Calculated properties

C40 vanadium disilicide
functional: r2SCAN
normalized volume derivative of the magnetic moment, (V/M)(dM/dV): 6.20
B: 187 GPa
measured: bulk modulus 167.2 GPa (single crystal, Hill average of measured single-crystal elastic constants)

C24H10Cr2F4O10P2 (P-1)
functional: r²SCAN+rVV10
principal EFG component Vzz at the Cr site: 3.39 ×10²¹ V/m²
quadrupole asymmetry parameter for chromium: 0.11
magnitude of the Cr quadrupole coupling constant: 12.3 MHz
maximum chromium nuclear quadrupole resonance (NQR) frequency: 6.16 MHz
principal EFG component Vzz at the P site: -8.90 ×10²¹ V/m²
quadrupole asymmetry parameter for phosphorus: 0.37

AuP2 (C2/c)
functional: r2SCAN
electron occupation of the 5d subshell per gold atom: 9.5
centroid of the occupied Au 5d PDOS (EF = 0): -5.53 eV
electron occupation of the 3p subshell per phosphorus atom: 3.5
centroid of the occupied P 3p PDOS (EF = 0): -5.25 eV

BiMnS2Br (C2/m)
functional: r2SCAN
magnitude of the Br quadrupole coupling constant: 85.2 MHz
maximum bromine nuclear quadrupole resonance (NQR) frequency: 42.8 MHz

MnNi2Al5 (I4/mmm)
functional: r2SCAN
atomic volume: 13.2 A^3/atom

La3In3Ga (C2/m)
functional: r2SCAN
PDOS(EF) of lanthanum 5d orbitals per eV per atom of La: 1.04
PDOS(EF) of lanthanum 4f orbitals per eV per atom of La: 0.075
PDOS(EF) of indium 5s orbitals per eV per atom of In: 0.021
PDOS(EF) of indium 5p orbitals per eV per atom of In: 0.35
PDOS(EF) of gallium 4s orbitals per eV per atom of Ga: 0.023
PDOS(EF) of gallium 4p orbitals per eV per atom of Ga: 0.17

Pd6SiAs2 (P-62m)
functional: r2SCAN
electron occupation of the 4p subshell per arsenic atom: 3.5
centroid of the occupied As 4p PDOS (EF = 0): -4.74 eV

Y6Se2S3 (R-3m)
functional: r2SCAN
electron occupation of the 4d subshell per yttrium atom: 2.1
electron occupation of the 4p subshell per selenium atom: 4.6
centroid of the occupied Se 4p PDOS (EF = 0): -4.95 eV
electron occupation of the 3p subshell per sulfur atom: 4.6
centroid of the occupied S 3p PDOS (EF = 0): -5.63 eV